Computed values

At the AM05 level, MgCd3Hg2S6 [#156] shows a harmonic average of the effective mass of holes over crystal directions of 0.242 m_0.

At the MS-PBEl level, Li2MgZnAs2 [P-4m2] (1 + 1 superlattice) shows a harmonic average of the effective mass of holes over crystal directions of 0.214 m_0.

At the vdW-DF2 level, Au2AsPS8 [#5] (remark: doubtful) shows a harmonic average of the effective mass of holes over crystal directions of 1.945 m_0.

According to r2SCAN+rVV10, MgIn2SnS4 [I-42m] (remark: doubtful: the gap is so narrow that the bands may be inverted) has a harmonic average of the effective mass of holes over crystal directions of 0.478 m_0.

At the r2SCAN+D3(BJ) level, InGa2S2Se [#8] shows a harmonic average of the effective mass of holes over crystal directions of 0.695 m_0 and a highest zone-center phonon frequency of the computed cell of 343.7 cm-1.

According to vdW-DF2, ScBr2Cl [C2/m] has a harmonic average of the effective mass of holes over crystal directions of 1.235 m_0 and a highest zone-center phonon frequency of the computed cell of 298.2 cm-1.

At the DFT-PBEsol level, Mg5Zn2O7 [#139] shows a harmonic average of the effective mass of holes over crystal directions of 0.836 m_0, a G_Hill of 108.4 GPa, a Young's modulus (Voigt–Reuss–Hill average) of 267.7 GPa, an elastic stiffness c11 of 323.0 GPa and an elastic stiffness c12 of 69.81 GPa.

According to TASK, Ca2Ag2SeTeF2 [P4mm] (remark: doubtful) has a harmonic average of the effective mass of holes over crystal directions of 0.734 m_0.

At the DFT (LDA) level, MgSnSb2 [#122] shows a harmonic average of the effective mass of holes over crystal directions of 0.091 m_0.

At the r2SCAN+rVV10 level, Mg3Hg4S5Se2 [#160] shows a harmonic average of the effective mass of holes over crystal directions of 0.257 m_0.

According to HSEsol+SOC, ZnP2 [Pna21] (remark: doubtful) has a harmonic average of the effective mass of holes over crystal directions of 0.399 m_0. In the lab, ZnP2 (P21/c) shows a hole mass of 4.27 m_e (along a, exciton reflectivity and transmission spectra).

At the DFT (LDA) level, Li3SbSe2Te2 [#35] (remark: doubtful) shows a harmonic average of the effective mass of holes over crystal directions of 1.082 m_0.

At the DFT-PBEsol level, Cd6S5Se [#25] shows a harmonic average of the effective mass of holes over crystal directions of 0.288 m_0, a G_Hill of 17.26 GPa, a Young's modulus (Voigt–Reuss–Hill average) of 47.22 GPa, a Voigt-Reuss-Hill Poisson ratio ν_VRH of 0.368 and a speed of sound (longitudinal, polycrystalline) of 4.062 km/s.

At the DFT-r2SCAN level, Cs2Rb2TlBr5 [#5] (remark: doubtful) shows a harmonic average of the effective mass of holes over crystal directions of 1.524 m_0.

According to DFT-PBEsol, In2Al3As4Sb [#160] has a harmonic average of the effective mass of holes over crystal directions of 0.125 m_0, a G_Hill of 31.26 GPa, a Young's modulus (Voigt–Reuss–Hill average) of 79.99 GPa, an elastic stiffness c11 of 107.5 GPa and an elastic stiffness c12 of 39.19 GPa.

At the DFT-PBEsol level, Li2SrPbP2 [#164] (remark: doubtful: the gap is so narrow that the bands may be inverted) shows a harmonic average of the effective mass of holes over crystal directions of 0.204 m_0.